Computed values

DFT-r2SCAN run on ScHf5N4 in C2/m finished: volume = 13.8 Å³ per atom
DFT-r2SCAN run on PdFeBaP2 in F222, fixed BaFeNiP2 cell (remark: doubtful: the cells may be in different spin or electronic states, so their differences needn't come from the stated change) finished: bulk modulus = 96 GPa
DFT-r2SCAN run on CoRb2F4 in I4/mmm, non-spin-polarized (remark: doubtful: it includes the strain energy of another functional's geometry) finished: energy relative to the ferromagnetic start = 1123 meV per Co atom
r2SCAN+D3(BJ) run on bromoform (CHBr3) in P63, pressure: 3 GPa finished: volume = 19.9 Å³ per atom
MACE-MPA-0 (machine-learned potential) run on Pt4Co in I4/mmm, biaxial ε_∥ = +0.8%, (001) plane finished: energy relative to the unstrained cell = 1.585 meV/atom, mean in-plane stress, positive in tension = 2.075 GPa
DFT-r2SCAN run on TiNb5Ir2 in P-4m2 finished: lattice constant a = 5.127 Å, lattice constant c = 5.111 Å, density = 11.08 g/cm³, mean distance to the nearest neighbour = 2.630 Å
DFT-HSE06 run on In2Bi2AgAu3 in Fmmm finished: density of states within about 0.4 eV of the Fermi level = 0.345 states/eV per atom
DFT-PBEsol run on PbSrBaF6 in Imm2 finished: calculated smallest direct gap = 5.157 eV
DFT-HSE06 run on CuPdCo4 in P-6, fixed Co4NiCu cell finished: calculated band gap = 0.00 eV
rev-vdW-DF2 run on RePtS4 in C2/m finished: lowest optical phonon at the zone centre (negative if imaginary) = 87.05 cm⁻¹
sX-LDA run on ZnPt2Sc in P4/mmm finished: calculated band gap = 0.00 eV
DFT-PBEsol run on Ni2UP2O10 in P-1 finished: bulk modulus = 101 GPa
TM run on MnSb2O6 in P42/mnm (remark: not the ground state) finished: magnetic moment = 0.54 μB per atom; vs measured: MnSb2O6 (trigonal chiral layered, P321): saturation moment per atom 0.5444 μB (powder, in a saturating field, 2.4 K, pulsed-field magnetisation)
rev-vdW-DF2 run on Ni4CrZrTe6 in Pm finished: formation energy = -0.34 eV per atom
MS2 run on WGaP in C2 (remark: doubtful: it includes the strain energy of another functional's geometry) finished: formation energy = -0.02 eV per atom
DFT-PBEsol run on InGa3Al2N6 in R3 (remark: without LO-TO splitting) finished: highest zone-center phonon = 720 cm⁻¹
DFT-r2SCAN run on Sc6PSb5 in C2/m finished: formation energy = -1.19 eV per atom
DFT-r2SCAN run on Ba2TlKBr6 in R3 finished: calculated smallest direct gap = 4.700 eV
DFT-r2SCAN run on PdRbCsH4 in I-4m2 finished: formation energy = -0.34 eV per atom
DFT-PBEsol run on Co2MnSi in Fm-3m, fixed MnRh2Si cell finished: magnetic moment = 1.25 μB per atom; vs measured: unstrained Co2MnSi (L2_1 full Heusler, Fm-3m): saturation moment per atom 1.268 μB (4 K, neutron diffraction)
DFT-r2SCAN run on C16H10ZnN4O2 in P-1, pressure: 4 GPa finished: hole mass (harmonic mean over directions) = 1.738 m_e
PET-OMat-S (machine-learned potential) run on BiTlKH in P3m1 finished: shear modulus (Hill average) = 9.09 GPa, Young's modulus (Hill average) = 21.91 GPa, elastic constant C11 = 40.21 GPa, elastic constant C12 = 14.90 GPa, elastic constant C13 = 5.33 GPa, elastic constant C33 = 9.85 GPa
DFT-r2SCAN run on Au4Sr3BaSi4 in C2/m finished: volume = 25.3 Å³ per atom
DFT-r2SCAN run on SrCd2InGe in I4mm finished: density = 6.489 g/cm³, mean distance to the nearest neighbour = 2.890 Å, lattice constant a = 4.606 Å, mean distance from the Cd site to its 8 nearest neighbours = 3.055 Å